cubic perovskite BaMoO3, at 20 GPa | WC | volume per atom: 12.0 A^3/atom
TbCrC4 [Pbam] | PBE | volume per atom: 9.5 A^3/atom
CsCl-type caesium bromide [Pm-3m] | PBEsol | volume per atom: 38.1 A^3/atom
NbPt3S6Se2 [P2/m], -3% biaxial strain in the (100) plane | optB88-vdW | volume per atom: 19.8 A^3/atom
niobium monoarsenide [I41md] | r2SCAN | volume per atom: 17.6 A^3/atom [experimental value: volume = 17.39 Å³/atom (diffraction)]
ordered Sn0.125Ge0.25Si0.625 [P3m1], at 4 GPa | LDA | volume per atom: 20.6 A^3/atom
InGa2Bi3 [P3m1] | PBEsol | volume per atom: 33.8 A^3/atom
red copper oxide [R-3m], +1.2% uniaxial strain along [1-100] | PBEsol | volume per atom: 20.2 A^3/atom [experimental value: unstrained Cu2O (Pn-3m): volume = 12.96 Å³/atom (diffraction)]